- C18H14Cl2PdSe2 [P-1]: r2SCAN+rVV10 atomic volume 11.3 Å³ per atom
- Na3HgF7 [Cm]: r2SCAN atomic volume 14.0 Å³ per atom
- TiV2Cr [Immm]: r2SCAN atomic volume 14.1 Å³ per atom
- AgO₄Re [Pmn2₁, #31]: r2SCAN atomic volume 15.6 Å³ per atom; vs expt.: AgO4Re (I41/a): volume 14.18 Å³/atom (297 K, diffraction)
- BaCuIn₄ [Pmma, #51]: r2SCAN atomic volume 26.6 Å³ per atom
- Be₉ScTc₂ [P6₃/mmc, #194]: r2SCAN atomic volume 9.8 Å³ per atom
- Ga₂TeY₂ [R3̄m, #166]: r2SCAN atomic volume 24.4 Å³ per atom
- PoSTh [Pnma, #62]: r2SCAN+rVV10 atomic volume 27.4 Å³ per atom
- Ba₉O₂₄Si₆Y₂ [R3̄, #148]: r2SCAN atomic volume 15.8 Å³ per atom
- BiO₆WY [P3̄1c, #163]: r2SCAN atomic volume 14.1 Å³ per atom
- Co₈W [I4/mmm, #139]: r2SCAN atomic volume 11.3 Å³ per atom
- Cs₂FeNiS₄ [Fddd, #70]: r2SCAN+rVV10 atomic volume 28.2 Å³ per atom